Computed values

Compound & Space group & Case & Functional & Mean atomic volume [Å3/atom] & measured \\
\hline
wurtzite GaP & P63mc & +1.2% biaxial strain in the (10-10) plane & DFT-LDA & 20.4 & unstrained GaP (F-43m): volume = 20.24 Å³/atom (diffraction) \\
ordered CaHf0.5Zr0.5Sb0.5P1.5 & Pm, no. 6 & at 4 GPa & PET-MAD-S 1.6 (machine-learned potential) & 21.7 & - \\
NaCa4B3N6 & Im-3m, no. 229 & - & DFT-LDA & 12.9 & - \\
Ba2HfPdO6 & Fm-3m, no. 225 & - & BEEF-vdW & 14.1 & - \\
ordered K0.5Na0.5CuSe & P-3m1, no. 164 & - & PBEsol+D3(BJ) & 20.0 & - \\
Nb2Ni & I4/mcm, no. 140 & - & r2SCAN meta-GGA & 15.6 & - \\
I4Br3F & Imm2, no. 44 & - & rVV10 & 34.7 & - \\
CsKScInCl6 & R3 & - & DFT (PBEsol) & 30.9 & - \\